- SrTa2O6 (space group P4/mmm): HSE06 E_onset (α = 10 μm⁻¹) 4.870 eV, R(589 nm) 12.10 %, index of refraction at 589 nm 2.067, k at 589 nm 0.000, index of refraction at 193 nm 2.385, k at 193 nm 1.031
- Ga4C2SSe (space group I-4, No. 82): RPA@r2SCAN E_f -0.29 eV/atom
- KFeO3 (space group Pm-3m, No. 221), at the lattice parameters of KOsO3: PBEsol average DOS within approximately ±0.2 eV of the Fermi level 0.370 states/eV per atom, near-EF spin polarization -51.75 %, Hill shear modulus 76.41 GPa, VRH Young's modulus 184.2 GPa, elastic tensor component C11 204.0 GPa, elastic tensor component C44 77.38 GPa
- Os3O6Br5Cl (space group Fmm2, No. 42), +2% strain along the [100] axis, no transverse cell relaxation: LDA average DOS within approximately ±0.4 eV of the Fermi level 0.702 states/eV per atom
- Pb4SiGe3 (space group Pmm2): PBEsol E_f 0.26 eV/atom
- C40 TaSi2 (space group P6422, No. 181): CHGNet 0.3.0 (machine-learned potential) mean atomic volume 14.7 Å^3/atom; vs expt.: volume = 14.47 Å³/atom (diffraction)
- InB3N2P2 (space group Pmm2), +3% biaxial strain in the (010) plane: mBJ theoretical lowest direct band-gap energy E_dir 0.807 eV
- CoZn6Pd (space group P4/mmm, No. 123), P = 15 GPa: PET-MAD-S 1.6 (machine-learned potential) mean atomic volume 11.9 Å^3/atom
- YScPt2 (space group P4/mmm, No. 123): PET-OMAD-S (machine-learned potential) min. optical phonon freq. at Γ (imag. as negative) 69.94 1/cm
- CaIrO3 (space group P6322, No. 182), (0001) plane strained biaxially by +0.5%: HSE06 theoretical E_gap 0.00 eV; vs expt.: unstrained CaIrO3 (post-perovskite, Cmcm): band gap = 0.34 eV (resistivity)
- Fe3Co3PdNi5 (space group Pmm2, No. 25): r²SCAN magnetization M 1.48 μ_B/atom
- ScPS4 (space group P-1), -2.25% biaxial strain in the (001) plane, other dimensions held: rev-vdW-DF2 CBM effective mass 0.87 m_e